{"formula": "TiNbSi4", "sg": "Amm2", "xc": "PET-OMat-S (machine-learned potential)", "volume per atom [Å^3/atom]": 14.7}
{"formula": "β-indium(II) selenide", "xc": "PBE+D3(BJ)", "volume per atom [Å^3/atom]": 29.2}
{"formula": "SrLaCuO4", "sg": "Fmm2", "xc": "DFT-r2SCAN", "volume per atom [Å^3/atom]": 13.1}
{"formula": "ordered InSb0.25As0.75", "sg": "P-43m", "xc": "DFT-PBE", "volume per atom [Å^3/atom]": 31.6}
{"formula": "2H-tungsten(IV) selenide", "case": "uniaxial [0001] strain of -1.2%", "xc": "MACE-MPA-0+D3(BJ) (machine-learned potential)", "volume per atom [Å^3/atom]": 20.4, "observed": "unstrained WSe2 (P63/mmc): volume = 20.26 Å³/atom (diffraction)"}
{"formula": "Hf2ZrSi3N8", "sg": "P1", "case": "-2% biaxial strain in the (010) plane", "xc": "MACE-MPA-0+D3(BJ) (machine-learned potential)", "volume per atom [Å^3/atom]": 11.1}
{"formula": "GeSi2", "sg": "C2/m", "case": "uniaxial [100] strain of +3%", "xc": "SevenNet-l3i5 (machine-learned potential)", "volume per atom [Å^3/atom]": 21.8}
{"formula": "β-zinc pyrovanadate", "sg": "C2/m", "xc": "CHGNet 0.3.0 (machine-learned potential)", "remark": "doubtful: it relaxed to a cell whose proportions differ from the given one's by over 8%", "volume per atom [Å^3/atom]": 12.7, "observed": "volume = 12.71 Å³/atom (diffraction)"}
{"formula": "In2GaAlP4", "sg": "P1", "case": "P1 order with 58% unlike pairs", "xc": "SevenNet-l3i5+D3(BJ) (machine-learned potential)", "volume per atom [Å^3/atom]": 22.8}
{"formula": "Ag2CuSn", "sg": "Pm", "case": "uniaxial [010] strain of +2.4%", "xc": "DFT-PBE", "volume per atom [Å^3/atom]": 18.0}
{"formula": "Ti3Se4", "sg": "C2/m", "xc": "DFT-PBEsol", "volume per atom [Å^3/atom]": 18.7}
{"formula": "TiTa2NbC4", "sg": "Cm", "case": "-3% (010) biaxial strain", "xc": "DFT-PBEsol", "volume per atom [Å^3/atom]": 10.3}
{"formula": "3R-silver indium oxide", "xc": "DFT-r2SCAN", "volume per atom [Å^3/atom]": 14.8, "observed": "volume = 14.63 Å³/atom (diffraction)"}
{"formula": "MoNbS4", "sg": "P-6m2", "xc": "r2SCAN+D3(BJ)-ATM", "volume per atom [Å^3/atom]": 18.9}
{"formula": "α-molybdenum diboride", "sg": "P6/mmm", "xc": "DFT-PBE", "volume per atom [Å^3/atom]": 8.9, "observed": "volume = 8.14 Å³/atom (diffraction)"}
{"formula": "Ta3V3GaGe", "sg": "R3", "case": "+0.75% (10-10) biaxial strain", "xc": "PET-MAD-S 1.6 (machine-learned potential)", "volume per atom [Å^3/atom]": 15.4}
{"formula": "fcc titanium", "xc": "DFT-PBEsol", "volume per atom [Å^3/atom]": 16.7, "observed": "Ti (P63/mmc): volume = 17.66 Å³/atom (diffraction)"}
{"formula": "SnGe", "sg": "Imm2", "case": "+1% uniaxial strain along [010]", "xc": "DFT-PBEsol", "volume per atom [Å^3/atom]": 28.7}
{"formula": "Ca3WO6 (tricalcium tungstate)", "sg": "R-3", "case": "+2% (0001) biaxial strain", "xc": "DFT-PBEsol", "volume per atom [Å^3/atom]": 13.9, "observed": "unstrained Ca3WO6 (P21/c): volume = 12.91 Å³/atom (diffraction)"}
{"formula": "HfGeSi2O8", "sg": "Pm", "xc": "PET-OMAD-S (machine-learned potential)", "volume per atom [Å^3/atom]": 9.3}
{"formula": "AuAgCu2", "sg": "P4/mmm", "xc": "DFT-PBEsol", "volume per atom [Å^3/atom]": 14.1}
{"formula": "β-gallia", "xc": "MACE-MPA-0 (machine-learned potential)", "volume per atom [Å^3/atom]": 10.9, "observed": "volume = 10.44 Å³/atom (273 K, diffraction)"}
{"formula": "RuPd2Ni3Si3", "sg": "Amm2", "case": "-1.5% biaxial strain in the (001) plane", "xc": "SevenNet-l3i5 (machine-learned potential)", "volume per atom [Å^3/atom]": 12.5}
{"formula": "Cs4CdNi3F12", "sg": "R-3m", "xc": "DFT-r2SCAN", "volume per atom [Å^3/atom]": 16.6, "observed": "volume = 16.70 Å³/atom (diffraction)"}